{"formula": "YSc₂Pb₄", "sg": "Immm, #71", "xc": "r2SCAN meta-GGA", "density of states within about 0.2 eV of the Fermi energy [states/eV per atom]": 0.513}
{"formula": "GdC₂", "sg": "C2/c, #15", "xc": "HSE12s", "total magnetic moment per atom [μB/atom]": 2.35}
{"formula": "SnBi₄S₇", "sg": "Cm, #8", "case": "uniaxially strained by -1.5% along [100]", "xc": "DFT (PBEsol)", "remark": "doubtful: the gap is so narrow that the bands may be inverted", "electron effective mass [m0]": 0.19}
{"formula": "Ti₃VN₄", "sg": "Cmmm, #65", "xc": "DFT-LDA", "density of states within about 0.2 eV of the Fermi energy [states/eV per atom]": 0.492}
{"formula": "IrSbTe", "sg": "Pmn2₁, #31", "xc": "r2SCAN meta-GGA", "formation enthalpy [eV per atom]": -0.50}
{"formula": "AlB2-type CrB₂", "case": "+1% strain along [0001], no Poisson relaxation", "xc": "DFT (PBEsol)", "total magnetic moment per atom [μB/atom]": 0.00}
{"formula": "ScZr3Cu4", "sg": "I4/mmm", "case": "I4/mmm order with 42% unlike pairs", "xc": "r2SCAN meta-GGA", "density of states within about 0.4 eV of the Fermi energy [states/eV per atom]": 1.073, "E − E(P4/mmm ordering) [meV atom⁻¹]": 5.909}
{"formula": "CFN", "sg": "Imm2, #44", "xc": "r2SCAN+D4", "electron effective mass [m0]": 0.77}
{"formula": "GeC₂N₄", "sg": "Pn3̄m, #224", "xc": "HSE12s", "theoretical band gap [eV]": 5.73}
{"formula": "C₁₄H₈AgP₆O₂", "sg": "P1̄, #2", "case": "at p = 3 GPa", "xc": "rVV10", "mean atomic volume [Å³/atom]": 11.4}
{"formula": "Xe", "sg": "Fm-3m", "case": "at 4 GPa", "experimental value": "Xe (solid, Fm-3m) at ambient pressure: band gap 9.33 eV", "xc": "PBEsol0", "theoretical band gap [eV]": 8.10}
{"formula": "CdZrO₃", "sg": "Pnma, #62", "case": "at p = 5 GPa", "xc": "DFT (PBEsol)", "mean atomic volume [Å³/atom]": 12.2}
{"formula": "Mn5Fe", "sg": "Cmmm", "xc": "DFT (PBEsol)", "remark": "doubtful; without LO-TO splitting", "highest Γ-point phonon frequency [1/cm]": 301}
{"formula": "Na₃NiO₂", "sg": "P4₂/mnm, #136", "case": "spin-unpolarized", "xc": "DFT (PBEsol)", "ΔE relative to the ferromagnetic (FM) start [meV per Ni atom]": 205.7}
{"formula": "IrCuAl₂", "sg": "Cmme, #67", "case": "uniaxially strained by -1.6% along [010]", "xc": "r2SCAN meta-GGA", "density of states within about 0.2 eV of the Fermi energy [states/eV per atom]": 0.079, "strain energy E_s [meV atom⁻¹]": 3.348, "stress along the uniaxial loading direction (positive for tension) [GPa]": -5.080}
{"formula": "Mn₂S₃", "sg": "R3̄c, #167", "case": "at p = 3 GPa", "xc": "HSE06 hybrid DFT", "theoretical band gap [eV]": 0.00}
{"formula": "CuAlTe2", "sg": "I-42d", "case": "-1.5% uniaxial strain along [001]", "experimental value": "unstrained CuAlTe2 (I-42d): band gap 2.06 eV", "xc": "B3LYP", "theoretical E_g (direct) [eV]": 2.523}
{"formula": "LiNbPt2", "sg": "P4/mmm", "case": "+2% biaxial strain in the (001) plane", "xc": "BEEF-vdW", "mean atomic volume [Å³/atom]": 15.1}
{"formula": "CeCo3B2", "sg": "P6/mmm", "case": "+3% biaxial strain in the (0001) plane, other dimensions held", "xc": "LAK", "density of states within about 0.2 eV of the Fermi energy [states/eV per atom]": 0.539}
{"formula": "C₁₀H₈Br₂F₂N₂Pt", "sg": "P1̄, #2", "case": "at p = 0.5 GPa", "xc": "r2SCAN+rVV10", "remark": "doubtful", "directionally averaged hole effective mass (harmonic mean) [m0]": 4.052}
{"formula": "Rb₂LiCrI₆", "sg": "P3̄m1, #164", "case": "(0001) in-plane biaxial strain of -2.25%, no out-of-plane cell relaxation", "xc": "AM05", "total magnetic moment per atom [μB/atom]": 0.30}
{"formula": "PbSb₂S₄", "sg": "R3̄m, #166", "xc": "GAM", "electron effective mass [m0]": 0.27}
{"formula": "La4Al2O", "sg": "I4/mmm", "xc": "MACE-MPA-0 (machine-learned potential)", "formation enthalpy [eV per atom]": -1.00}
{"formula": "MoS₂", "sg": "P6̄m2, #187", "xc": "r2SCAN+D3(BJ)", "median energy of optical excitations [eV]": 4.187}